First-principles data

Compound, Symmetry, Case, experiment, Functional, Remark, Result
Pt, -, -, "shear modulus 62.2 GPa, Young's modulus 170 GPa (fcc), C11 347 GPa (fcc), C12 250.7 GPa (fcc, 298 K)", DFT-r2SCAN, -, density of electronic states g(E) within roughly 0.2 eV on either side of the Fermi level 1.726 states/eV per atom; ⟨vF⟩ 4.337 10⁵ m/s; G_VRH 53.71 GPa; Young's modulus E in the Hill approximation 151.3 GPa; elastic modulus C11 332.1 GPa; elastic modulus C12 246.1 GPa
In, No. 194, -, In (I4/mmm): volume 26.02 Å³/atom (diffraction), DFT-r2SCAN, -, volume per atom 26.3 Å³ per atom
ordered Hf₀.₅Zr₀.₅NiSn, No. 160, -, -, SCAN, -, calculated VBM–CBM gap 0.51 eV
Lu, P63/mmc, -, volume 29.69 Å³/atom (diffraction), DFT-PBEsol, -, volume per atom 27.6 Å³ per atom
full-Heusler Li2NaSb, Fm-3m, -, -, SCAN, -, calculated VBM–CBM gap 1.14 eV
rhombohedral Sb, -, shear strain of +6.75% between the [0001] and [1-100] directions, "Sb (R-3m): highest zone-centre phonon 150 cm⁻¹ (at room temperature, by Raman spectroscopy, on crystalline antimony of 99.999% purity)", DFT-PBEsol, without LO-TO splitting, highest-frequency Γ mode without LO–TO splitting 132 cm-1
NiCu5, C2/m, -2% biaxial strain in the (001) plane, -, DFT-PBEsol, -, calculated VBM–CBM gap 0.00 eV
Pt2SnSi, Pmn21, "+2% biaxial strain in the (001) plane, other dimensions held", -, PET-OMAD-S (machine-learned potential), -, strain-induced change in total energy 13.69 meV per atom; mean biaxial stress (tension positive) 6.127 GPa
RhAuPb4, I422, -1.6% uniaxial strain along [110], -, DFT-PBE, -, density of electronic states g(E) within roughly 0.2 eV on either side of the Fermi level 0.507 states/eV per atom; strain-induced change in total energy 1.161 meV per atom; uniaxial stress (tension positive) -1.006 GPa
TaTi₃C₄, No. 221, -, -, rVV10, -, Poisson's ratio (Hill) 0.205; aggregate compressional wave velocity VP 8.470 km s⁻¹; polycrystalline transverse sound velocity 5.158 km s⁻¹; Debye characteristic temperature from elastic data 771.5 K
Mg2CdZnO4, P4/mmm, -, -, DFT-r2SCAN, -, heat of formation -2.06 eV/atom
Au₃Bi₃In₂Sn, No. 156, -, -, DFT-PBE, -, heat of formation -0.12 eV/atom
SrCeNiO4, I4mm, -, -, SevenNet-l3i5 (machine-learned potential), -, volume per atom 13.3 Å³ per atom
CsCl-type CsBr, -, -, band gap 7.3 eV, WC+SOC, -, calculated minimum vertical band gap 3.944 eV
Sr2TiNbO6, P4/mmm, -, -, DFT-r2SCAN, -, heat of formation -3.29 eV/atom
NiCuIn, No. 156, under 10 GPa, -, revPBE, -, density of electronic states g(E) within roughly 0.4 eV on either side of the Fermi level 0.474 states/eV per atom